DFT results

compound & space group & system & lab value & functional & remark & result \\
\hline
barium nickel bromide BaNiBr$_{6}$ & R-3m, rhombohedral & - & - & r2SCAN & - & lowest optical phonon at the zone centre (negative if imaginary) -28.49 cm⁻¹ \\
Mo$_{2}$Al intermetallic & P-3m1, trigonal & - & - & SevenNet-l3i5 (machine-learned potential) & - & shear modulus (Hill average) 30.23 GPa; Young's modulus (Hill average) 86.50 GPa; elastic constant C11 287.6 GPa; elastic constant C12 179.2 GPa; elastic constant C13 170.2 GPa; elastic constant C33 262.5 GPa \\
Sb$_{4}$S$_{4}$I$_{3}$Cl & Cm, monoclinic & - & - & rVV10 & - & hole mass (harmonic mean over directions) 1.234 m_e; shear modulus (Hill average) 10.60 GPa; Young's modulus (Hill average) 27.92 GPa; Poisson's ratio (Hill average) 0.317 \\
Cu$_{2}$Te$_{2}$S & C2/m, monoclinic & (001) biaxial strain, ε = +3% & - & HSE03 & - & volume 23.4 Å³/atom \\
Hf$_{2}$Zr$_{2}$S$_{3}$Se$_{5}$ & P3m1, trigonal & (0001) biaxial strain, ε = +1.5% & - & HISS & - & theoretical band gap 1.50 eV \\
Mg4S2SeTe & I-42m & - & - & LDA & - & formation energy -1.25 eV/atom \\
Mg$_{3}$HfTi$_{2}$Ir$_{3}$Al$_{3}$ & Imm2, orthorhombic & - & - & LDA & doubtful & hole mass (harmonic mean over directions) 0.750 m_e \\
YScCS & P6$_{3}$mc, hexagonal & - & - & LDA & - & volume 16.2 Å³/atom \\
lanthanum copper carbide LaCuC$_{2}$ & Cmcm, orthorhombic & - & - & optB88-vdW & doubtful: it includes the strain energy of another functional's geometry & formation energy -0.02 eV/atom \\
1T-NbSe$_{2}$ & P-3m1, trigonal & external pressure of 4 GPa & - & GFN1-xTB (tight binding) & - & lowest optical phonon at the zone centre (negative if imaginary) 121.3 cm⁻¹ \\
Nb$_{3}$Ni intermetallic & Pm-3n, cubic & - & - & PBEsol & - & resistivity at 300 K 113.0 μΩ cm \\
cobalt copper silicide Co$_{2}$CuSi$_{2}$ & P4/mbm, tetragonal & - & - & MACE-MPA-0 (machine-learned potential) & without LO-TO splitting & highest zone-center phonon 414 cm-1 \\
RbCl$_{2}$F & P4/mmm, tetragonal & - & - & vdW-DF-C09 & doubtful & hole mass (harmonic mean over directions) 2.230 m_e \\
LaPdGaZn intermetallic & R3m, rhombohedral & - & - & PBEsol & - & resistivity at 300 K 57.0 μΩ cm \\
ZrMoSe$_{3}$Te & P3m1, trigonal & +4.5% [1-100]/[0001] shear strain & - & r2SCAN+rVV10 & - & mean distance to the nearest neighbour 2.646 Å; shortest distance from Zr to its first shell of neighbours 2.664 Å; longest distance from Zr to its first shell of neighbours 2.687 Å \\
GaAl$_{4}$N$_{2}$Sb$_{3}$ & I-4m2, tetragonal & - & - & HSE06 & doubtful: it relaxed to a cell whose proportions differ from the given one's by over 8% & lowest optical phonon at the zone centre (negative if imaginary) 43.45 cm⁻¹ \\
MoNi$_{3}$ intermetallic & P6$_{3}$/mmc, hexagonal & - & - & AM05 & - & density of states within about 0.2 eV of the Fermi level 1.047 states/eV per atom \\
barium ruthenium zinc oxide Ba$_{2}$RuZnO$_{6}$ & Fm-3m, cubic & uniaxially strained by +2% along [111], zero transverse strain & - & CHGNet 0.3.0 (machine-learned potential) & not the ground state & lowest optical phonon at the zone centre (negative if imaginary) -75.13 cm⁻¹ \\
gold silver fluoride AuAgF$_{6}$ & R-3, rhombohedral & - & - & PBEsol & - & shear modulus (Hill average) 7.63 GPa; Young's modulus (Hill average) 19.50 GPa; elastic constant C11 23.87 GPa; elastic constant C12 2.98 GPa; elastic constant C13 14.65 GPa; elastic constant C33 31.26 GPa \\
Cs$_{2}$TeBr$_{4}$I$_{2}$ & I4/mmm, tetragonal & - & Cs2TeBr4I2 (alloy, Fm-3m): optical gap = 1.73 eV (300 K, UV-visible absorption onset) & r2SCAN & - & theoretical band gap 1.76 eV \\
manganese osmium silicide Mn$_{2}$OsSi & Pmmm, orthorhombic & (100) biaxial strain, ε = +2.4% & - & r2SCAN & doubtful: the run may have ended in a false, metastable or unconverged electronic or spin state & density of states within about 0.2 eV of the Fermi level 0.707 states/eV per atom; mean Fermi velocity 3.331 10⁵ m/s; spin polarisation near the Fermi level -6.51 %; largest spin moment on one atom 3.425 μB; energy relative to the unstrained cell 101.6 meV/atom; mean in-plane stress, positive in tension 5.218 GPa \\
yttrium zinc nitride YZn$_{3}$N$_{3}$ & P6$_{3}$/mmc, hexagonal & - & - & r2SCAN & - & formation energy -0.63 eV/atom \\
Sn$_{4}$Ge$_{7}$Si & P3m1, trigonal & (0001) biaxial strain, ε = -2% & - & HSE06 & - & volume 25.7 Å³/atom \\
magnesium scandium hafnium oxide MgSc$_{2}$HfO$_{6}$ & R-3, rhombohedral & - & - & LDA & doubtful: it includes the strain energy of another functional's geometry & formation energy -3.69 eV/atom \\